Simulation summary

Within GGA-PBEsol, Ca₂ZnSn [P4/mmm, tetragonal] (remark: without LO-TO splitting) is found to have a highest-frequency Γ mode without LO–TO splitting of 212 1/cm.

Cs₂LiInF₆ [P3̄m1, trigonal] was studied in GGA-PBEsol (remark: without LO-TO splitting), where its highest-frequency Γ mode without LO–TO splitting equals 504 1/cm.

monoclinic silver(I) carbonate (applied [001]–[010] shear of +0.75%) was studied in r2SCAN meta-GGA (remark: without LO-TO splitting), where its highest-frequency Γ mode without LO–TO splitting equals 1515 1/cm.

Within GGA-PBEsol, AlB2-type TiB2 [P6/mmm] (+2.4% biaxial strain in the (10-10) plane, other dimensions held) (remark: without LO-TO splitting) is found to have a highest-frequency Γ mode without LO–TO splitting of 881 1/cm.

Ni₂Ge (dinickel germanide) [P6₃/mmc, hexagonal] (-0.5% (112̄0) biaxial strain) was studied in r2SCAN meta-GGA (remark: without LO-TO splitting), where its highest-frequency Γ mode without LO–TO splitting equals 299 1/cm.

AgInTe2 [R3m] was studied in GGA-PBEsol (remark: without LO-TO splitting), where its highest-frequency Γ mode without LO–TO splitting equals 179 1/cm. Experimentally, AgInTe2 (I-42d) has a highest zone-centre phonon of 168 cm⁻¹ (far-infrared reflectivity).

KCO₃ (potassium peroxydicarbonate) [R3̄c, rhombohedral] was studied in GGA-PBEsol (remark: without LO-TO splitting), where its highest-frequency Γ mode without LO–TO splitting equals 1437 1/cm.

Ba₃Lu₄O₉ [R32, rhombohedral] (-1% (0001) biaxial strain) was studied in r2SCAN meta-GGA (remark: without LO-TO splitting), where its highest-frequency Γ mode without LO–TO splitting equals 703 1/cm.

Cd4SSe3 [Pm] (-1.6% biaxial strain in the (001) plane) was studied in Stillinger-Weber (force field) (remark: without LO-TO splitting), where its highest-frequency Γ mode without LO–TO splitting equals 359 1/cm.

Cu₃Ni [R3̄m, rhombohedral] was studied in GGA-PBEsol (remark: without LO-TO splitting), where its highest-frequency Γ mode without LO–TO splitting equals 280 1/cm.

Within GGA-PBEsol, ordered MgSn₀.₅Ge₀.₅N₂ [Pmn2₁, orthorhombic] ([100] axis strained uniaxially by -0.5%) (remark: without LO-TO splitting) is found to have a highest-frequency Γ mode without LO–TO splitting of 712 1/cm.

Within GGA-PBEsol, Ca₃Zn₃S₅Se [P3m1, trigonal] (remark: without LO-TO splitting) is found to have a highest-frequency Γ mode without LO–TO splitting of 371 1/cm.

ordered LiAlS₀.₅Se₁.₅ [C2, monoclinic] was studied in r2SCAN meta-GGA (remark: without LO-TO splitting), where its highest-frequency Γ mode without LO–TO splitting equals 416 1/cm.

PtGeSTe [C2/m, monoclinic] was studied in GGA-PBEsol (remark: without LO-TO splitting), where its highest-frequency Γ mode without LO–TO splitting equals 311 1/cm.

Ga2AlSb3 [P63mc] was studied in r2SCAN meta-GGA (remark: without LO-TO splitting), where its highest-frequency Γ mode without LO–TO splitting equals 328 1/cm.

Within PET-OMat-S (machine-learned potential), Ta₆RuCo [Pm3̄, cubic] (remark: without LO-TO splitting) is found to have a highest-frequency Γ mode without LO–TO splitting of 260 1/cm.

Zn3AsCl2I [Pm] (on the lattice of Zn3PCl2I) was studied in GGA-PBEsol (remark: without LO-TO splitting), where its highest-frequency Γ mode without LO–TO splitting equals 303 1/cm.

SrRhGe₃ [I4mm, tetragonal] (at a pressure of 7.5 GPa) was studied in GGA-PBEsol (remark: without LO-TO splitting), where its highest-frequency Γ mode without LO–TO splitting equals 279 1/cm.

Within HSE06 hybrid DFT, MgIn2SnN4 [I-42m] (remark: without LO-TO splitting) is found to have a highest-frequency Γ mode without LO–TO splitting of 648 1/cm.

Within DFT-LDA, ScIrPdIn [I-4m2] (remark: without LO-TO splitting) is found to have a highest-frequency Γ mode without LO–TO splitting of 260 1/cm.

Sn₂S₅ [C2/m, monoclinic] was studied in PET-MAD-S 1.6 (machine-learned potential) (remark: without LO-TO splitting), where its highest-frequency Γ mode without LO–TO splitting equals 457 1/cm.

Within r2SCAN meta-GGA, Ca₄Cu₃AuGa₂ [Cm, monoclinic] (+2% (001) biaxial strain) (remark: without LO-TO splitting) is found to have a highest-frequency Γ mode without LO–TO splitting of 203 1/cm.

CuAu-ordered AIS was studied in PET-OMat-S (machine-learned potential) (remark: without LO-TO splitting), where its highest-frequency Γ mode without LO–TO splitting equals 272 1/cm.

Within HSE06 hybrid DFT, Hf5Ta [P-62m] (remark: without LO-TO splitting) is found to have a highest-frequency Γ mode without LO–TO splitting of 165 1/cm.